{"formula": "Ir6ZrCaSi4", "sg": "P6/mmm, hexagonal", "xc": "PBE", "density of states within about 0.4 eV of the Fermi level [states/eV per atom]": 0.355}
{"formula": "V2MnCuS7", "sg": "C2, monoclinic", "xc": "vdW-DF-C09", "density of states within about 0.4 eV of the Fermi level [states/eV per atom]": 0.544, "spin polarisation near the Fermi level [%]": 8.30, "largest spin moment on one atom [μB]": 2.994}
{"formula": "Al9Co2", "sg": "P21/c, monoclinic", "case": "in the Ir2Al9 lattice", "xc": "PW91", "density of states within about 0.4 eV of the Fermi level [states/eV per atom]": 0.298}
{"formula": "NiRu3Si8", "sg": "Pmmm, orthorhombic", "case": "in the Co3NiSi8 lattice", "xc": "LAK", "density of states within about 0.4 eV of the Fermi level [states/eV per atom]": 0.306}
{"formula": "Pd6Si2Ge", "sg": "P-6, hexagonal", "xc": "revTPSS", "density of states within about 0.4 eV of the Fermi level [states/eV per atom]": 0.206}
{"formula": "MoNa2O3", "sg": "C2/m, monoclinic", "xc": "r²SCAN", "density of states within about 0.4 eV of the Fermi level [states/eV per atom]": 0.300}
{"formula": "NiCo3Si8", "sg": "Cmmm, orthorhombic", "xc": "WC", "density of states within about 0.4 eV of the Fermi level [states/eV per atom]": 0.282}
{"formula": "Ir9NbTaTi", "sg": "P4mm, tetragonal", "xc": "PBEsol", "density of states within about 0.4 eV of the Fermi level [states/eV per atom]": 0.501}
{"formula": "Nb2S2TeSe", "sg": "R3m", "case": "+1.5% biaxial strain in the (0001) plane, other dimensions held", "xc": "LDA", "density of states within about 0.4 eV of the Fermi level [states/eV per atom]": 0.738}
{"formula": "YBa2Cu3O7", "sg": "Pmmm", "case": "+1% biaxial strain in the (001) plane", "xc": "revPBE", "density of states within about 0.4 eV of the Fermi level [states/eV per atom]": 0.341}
{"formula": "SnCd8SiGe2", "sg": "I4/mmm, tetragonal", "xc": "PBEsol", "density of states within about 0.4 eV of the Fermi level [states/eV per atom]": 0.248}
{"formula": "TiFeNiO5", "sg": "Amm2, orthorhombic", "xc": "r²SCAN", "density of states within about 0.4 eV of the Fermi level [states/eV per atom]": 0.299, "largest spin moment on one atom [μB]": 3.356}
{"formula": "Pt4SSe4Te3", "sg": "P3m1, trigonal", "case": "ε_biax = +1.5% in the (0001) plane", "xc": "r²SCAN", "remark": "doubtful: the average over energy may be far from the value at the Fermi level itself, and can even change the other way", "density of states within about 0.4 eV of the Fermi level [states/eV per atom]": 0.285}
{"formula": "Sn3TiSe8", "sg": "P2/m, monoclinic", "xc": "vdW-DF2", "remark": "doubtful: it relaxed to a cell whose proportions differ from the given one's by over 8%", "density of states within about 0.4 eV of the Fermi level [states/eV per atom]": 0.607}
{"formula": "Ta3CN2", "sg": "Pmm2", "case": "-2.4% uniaxial strain along [100]", "xc": "PBEsol", "density of states within about 0.4 eV of the Fermi level [states/eV per atom]": 0.243, "energy relative to the unstrained cell [meV/atom]": 13.52, "uniaxial stress, positive in tension [GPa]": -15.99}
{"formula": "ScOs2", "sg": "P63/mmc", "xc": "PBE", "density of states within about 0.4 eV of the Fermi level [states/eV per atom]": 0.924}
{"formula": "MoTi3Si2C6", "sg": "C2, monoclinic", "xc": "MS2", "density of states within about 0.4 eV of the Fermi level [states/eV per atom]": 0.429}
{"formula": "Sn4Cu3Ni5", "sg": "P3m1, trigonal", "xc": "PBE", "density of states within about 0.4 eV of the Fermi level [states/eV per atom]": 0.393}
{"formula": "CdTe5", "sg": "Pmna, orthorhombic", "xc": "revPBE+D3(BJ)", "density of states within about 0.4 eV of the Fermi level [states/eV per atom]": 0.510}
{"formula": "VTaSe5", "sg": "P2/m, monoclinic", "xc": "AM05", "density of states within about 0.4 eV of the Fermi level [states/eV per atom]": 0.677, "spin polarisation near the Fermi level [%]": 9.96, "largest spin moment on one atom [μB]": 0.911}
{"formula": "Ir4Ta2TiZrSi4", "sg": "Pm, monoclinic", "case": "ε_biax = -3% in the (001) plane", "xc": "LDA", "density of states within about 0.4 eV of the Fermi level [states/eV per atom]": 0.513}
{"formula": "Fe3Co10Pt", "sg": "P3m1", "case": "+1% biaxial strain in the (0001) plane", "xc": "PBEsol", "density of states within about 0.4 eV of the Fermi level [states/eV per atom]": 1.185, "spin polarisation near the Fermi level [%]": -43.43, "largest spin moment on one atom [μB]": 2.430, "energy relative to the unstrained cell [meV/atom]": 3.034, "mean in-plane stress, positive in tension [GPa]": 4.305}
{"formula": "Ru2PtNi2Si10", "sg": "R3m", "xc": "PBEsol", "density of states within about 0.4 eV of the Fermi level [states/eV per atom]": 0.310}
{"formula": "Mn2PtPd", "sg": "Pmmm", "measured": "Mn2PtPd (alloy, P4/mmm): ordered moment 4.09 μB (for Mn, 296 K, neutron powder diffraction)", "xc": "LDA (VWN)", "density of states within about 0.4 eV of the Fermi level [states/eV per atom]": 0.575, "largest spin moment on one atom [μB]": 3.556}